DFT results

Mg2CdZn2O5 (R3m), R3m configuration, 10% heteroatomic pairs by PBEsol+D3 (remark: doubtful: it includes the strain energy of another functional's geometry) -> energy relative to the R3m order with 40% unlike pairs -1.197 meV/atom
CaF2-type nickel disilicide, P = 8 GPa by PBE -> lattice constant a 5.355 Å, density 4.968 g/cm³, mean distance to the nearest neighbour 2.319 Å, shortest distance from Si to its first shell of neighbours 2.319 Å, longest distance from Si to its first shell of neighbours 2.319 Å, change in volume -4.835 % [measured: NiSi2 (cubic, Fm-3m) at ambient pressure: a = 5.406 Å, density = 4.83 g/cm³ (298 K)]
MnIrB2P2 (P1) by PET-OMat-S (machine-learned potential) (remark: doubtful: this method may have relaxed the cell to another structure than the given one) -> bulk modulus 203 GPa
WIr (P4/mmm) by PET-MAD-S 1.6 (machine-learned potential) -> volume 15 Å³ per atom [measured: WIr (Pmma): volume = 14.78 Å³/atom (diffraction)]
Pt2Mo-type MoNi2 (Immm), biaxial ε_∥ = -1%, (001) plane by PET-MAD-S 1.6 (machine-learned potential) -> volume 12 Å³ per atom
BaC2 (barium carbide) (P6/mmm) by PW91 -> energy of formation 1.3 eV per atom [measured: BaC2 (I4/mmm): formation enthalpy = -74.057 kJ/mol, or -0.25585 eV/atom (298 K)]
GeBiSbS4, two-dimensional (2D) nanosheet, biaxially strained in plane by +1% by LDA -> energy relative to the unstrained cell 1.674 meV/atom, mean in-plane stress, positive in tension 1.428 N/m
fcc silver by RPBE -> density of states within about 0.2 eV of the Fermi level 0.285 states/eV per atom, mean Fermi velocity 13.71 10⁵ m/s
Ag2CdGeSe4 (Fmm2) by PBEsol -> density 5.785 g/cm³, mean distance to the nearest neighbour 2.480 Å
CuCdFeF6 (P-31c) by r2SCAN -> largest spin moment on one atom 4.120 μB
TiNiSi4 (F222) by PW91 -> density of states within about 0.2 eV of the Fermi level 0.560 states/eV per atom
pyrochlore lanthanum hafnate by PBE0@PBE -> calculated smallest direct gap 6.873 eV
In2Te3 (indium(III) telluride), two-dimensional (2D) nanosheet, biaxially strained in plane by +1.5% by PBE -> density of states within about 0.2 eV of the Fermi level 0.403 states/eV per atom, energy relative to the unstrained cell 3.262 meV/atom, mean in-plane stress, positive in tension 1.114 N/m
Cd7Sn (P4/mmm), applied [001]–[100] shear of +3% by r2SCAN (remark: doubtful) -> energy relative to the unstrained cell -0.993 meV/atom
LaZnPO (P4/nmm), +0.5% biaxial strain in the (100) plane by HSE06@PBE -> calculated smallest direct gap 1.468 eV [measured: unstrained LaZnPO (P4/nmm): band gap = 1.5 eV (approximate)]
In2AlAs2Sb (Imm2), -1.2% uniaxial strain along [001] by PBE -> volume 30 Å³ per atom